Calculated properties

formula  symmetry  system  experiment  theory  remark  volume [Å³/atom]
HfZr2SnO8  Amm2  -1% biaxial strain in the (010) plane  -  CHGNet 0.3.0 (machine-learned potential)  -  11.6
ordered W0.5Mo0.5Se2  P-6m2  +1% biaxial strain in the (0001) plane  -  rev-vdW-DF2  -  20.9
NaAu5  P6/mmm  -  -  r²SCAN  -  20.5
Pb2HfZrO6  P4/mmm  at 12 GPa  -  LDA  -  13.0
BaSrTa2O6  Amm2  -  -  GGA-PBE  -  13.7
Ga3N2As  P3m1  +0.5% biaxial strain in the (0001) plane  -  r²SCAN  -  14.9
Ga2AlN3  Immm  -  -  SevenNet-l3i5+D3(BJ) (machine-learned potential)  -  9.1
SrSnSb  R3  -  -  PET-OMAD-S (machine-learned potential)  -  34.5
ZrTaNbN3  C2/m  -  -  LDA  -  10.8
ordered CoP0.5As0.5  P-6m2  -  -  PET-OMat-S (machine-learned potential)  -  12.9
strontium tin oxide  Imma  -  SrSnO3 (Pnma): volume 13.13 Å³/atom (diffraction)  PET-OMat-S (machine-learned potential)  -  13.8
Nb  Im-3m  -  volume 18.07 Å³/atom (diffraction)  TPSS  -  17.9
CoWP  Pnma  -0.5% uniaxial strain along [010]  -  CHGNet 0.3.0 (machine-learned potential)  doubtful: it relaxed to a cell whose proportions differ from the given one's by over 8%  12.2
Ti3VSi4  Pm  -  -  GGA-PBE  -  14.5
aluminium monosulfide  I4/mcm  at 2 GPa  -  r²SCAN  -  20.0
SrPbCrNbO6  F-43m  -0.75% biaxial strain in the (001) plane  -  PET-OMat-S (machine-learned potential)  -  12.8
Sc2YInN4  Pmm2  -  -  GGA-PBE  -  12.8
VPtTe4  P2/m  +0.75% uniaxial strain along [001]  -  PBE+D3(BJ)  -  24.7
SrAgNiAs2  I-4m2  -  -  GGA-PBE  -  20.5
TaMo  Cmmm  +1.6% biaxial strain in the (001) plane  -  GGA-PBE  -  17.2
ordered Hf0.8Zr0.2N  Immm  +0.5% biaxial strain in the (001) plane  -  PET-OMAD-S (machine-learned potential)  -  11.5
tantalum iridium tetratelluride  Pmn21  +2% biaxial strain in the (001) plane  -  r²SCAN+D3(BJ)  -  26.9
NbRuIrCo  Pmmm  -  -  GGA-PBEsol  -  13.5
ordered W0.5Mo0.5O3  I4/mmm  at 7.5 GPa  -  LDA  -  13.1
ordered Mg0.5Zn0.5O  P-4m2  -  -  LDA  -  11.3
silicon dioxide  I41/amd  -  SiO2 (P3221): volume 12.58 Å³/atom (298 K, diffraction)  LDA  -  8.4
TiCoPt2Al2  Amm2  -  -  PET-OMat-S (machine-learned potential)  -  14.2
BaCaZr2O6  Amm2  -  -  LDA  -  14.0
PdNiAg2  Pmmm  -  -  GGA-PBE  -  15.4
ScGe2SbSe5  P3m1  +1.5% uniaxial strain along [1-100]  -  rev-vdW-DF2  -  24.3
Ba4HgCdSn2  R-3m  -  -  LDA  -  34.1
SrPbSiGeO6  Pmmm  +1.5% biaxial strain in the (001) plane  -  PET-OMAD-S (machine-learned potential)  -  10.8